Simulation summary

## Ba₃PtAu₂As₃ in R32
PET-MAD-S 1.6 (machine-learned potential) results
K0: 56 GPa

## ordered Sc₀.₇₅In₀.₂₅N in Pmmm, (010) biaxial strain, ε = +2.4%
PET-OMat-S+D3(BJ) (machine-learned potential) results
remark: without LO-TO splitting
highest phonon wavenumber at q = 0 (without LO–TO splitting): 569 1/cm

## tricopper silicide (Cu₃Si) in P2/m, constrained to the Pt₃Si lattice
GGA-PBEsol results
average DOS within approximately ±0.4 eV of the Fermi level: 0.381 states/eV per atom

## RbIrSe₂ in R3̄m, constrained to the KIrSe₂ lattice
WC results
calculated direct gap Eg,dir: 1.047 eV

## ordered CaMgSe₀.₂₅S₀.₂₅Te₁.₅ in Pm
optB86b-vdW results
harmonic mean of the directional hole effective masses: 0.400 m₀

## Ti4RhAu3 in I4/mmm
GGA-PBEsol results
K0: 177 GPa

## Y3Fe2Zn in P4/mmm
MACE-MPA-0 (machine-learned potential) results
remark: doubtful: it relaxed to a cell whose proportions differ from the given one's by over 8%
isotropic shear modulus μ (Hill approximation): 32.52 GPa
E_Hill: 79.68 GPa
elastic modulus C11: 94.24 GPa
elastic modulus C12: 18.46 GPa
elastic modulus C13: 29.73 GPa
elastic modulus C33: 90.65 GPa

## chlorine (Cl) in Cmce
optB86b-vdW results
V/N: 25.2 Å³/atom
expt.: volume 27.89 Å³/atom (55 K, diffraction)

## Pb3S2Se in Immm
LDA results
isotropic shear modulus μ (Hill approximation): 35.63 GPa
E_Hill: 89.90 GPa
ν (Hill average): 0.262
vL (polycrystal): 3.637 km s⁻¹
aggregate shear-wave velocity VS: 2.066 km s⁻¹
θD from the mean sound velocity: 232.8 K

## zinc-blende Si₀.₅Ge₀.₅, (110) biaxial strain, ε = +2%
SOGGA11-X results
calculated energy band gap: 2.59 eV
expt.: Si0.5Ge0.5 (alloy, amorphous): optical gap 1.43 eV (film, hydrogenated a-Si,Ge:H, about 50 at.% Ge, magnetron sputtered, Tauc plot)

## YAuIn in P-62m
r²SCAN+rVV10+SOC results
average DOS within approximately ±0.2 eV of the Fermi level: 0.334 states/eV per atom

## YGaN2 in P-4m2
HSE results
calculated energy band gap: 1.60 eV

## NiAs-type barium monoxide in P6₃/mmc, initially P63/mmc
r²SCAN results
total energy with respect to the NaCl-type structure: 15.06 meV per atom

## HfNi2Cu in I4/mmm
r²SCAN-L results
V/N: 13.2 Å³/atom

## HfNbCu in P4/nmm, constrained to the HfMoCu lattice
r²SCAN results
remark: without LO-TO splitting
highest phonon wavenumber at q = 0 (without LO–TO splitting): 255 1/cm

## PdSe₂F in C222₁, +3% [100] uniaxial strain
GGA-PBEsol results
V/N: 18.6 Å³/atom

## TaMo5 in Cmmm
r²SCAN results
average DOS within approximately ±0.2 eV of the Fermi level: 0.472 states/eV per atom

## BaCdOPo in P6₃mc
GGA-PBEsol results
remark: doubtful: two programs disagree under PBEsol
mean clamped-ion dielectric constant: 7.714
polarization-averaged long-wavelength refractive index: 2.777

## AgScSe₂ in R3̄m
GGA-PBEsol results
E_form: -1.04 eV per atom

## A15 tungsten, (110) biaxial strain, ε = +2.4%
MACE-MPA-0 (machine-learned potential) results
remark: without LO-TO splitting
highest phonon wavenumber at q = 0 (without LO–TO splitting): 180 1/cm

## ordered Sn₀.₃₇₅Si₀.₆₂₅ in R3m, at p = 2 GPa
rev-vdW-DF2 results
V/N: 25.3 Å³/atom

## anatase HfO2 in I41/amd
optB88-vdW results
remark: without LO-TO splitting
highest phonon wavenumber at q = 0 (without LO–TO splitting): 655 1/cm
expt.: HfO2 (P21/c): highest zone-centre phonon 773 cm⁻¹ (Raman scattering)

## FeCo₂Al₄ in I4/mmm
r²SCAN results
remark: doubtful; without LO-TO splitting
highest phonon wavenumber at q = 0 (without LO–TO splitting): 416 1/cm

## HfZr₂VN₄ in Pmmm, constrained to the HfZr₂NbN₄ lattice
GGA-PBEsol results
total magnetic moment per atom: 0.15 μB per atom